compound	measured	theory	calculated E_gap [eV]
defect chalcopyrite zinc aluminum selenide	band gap = 3.52 eV (at 13 K, by optical spectroscopy, on a single crystal)	HSE06	3.4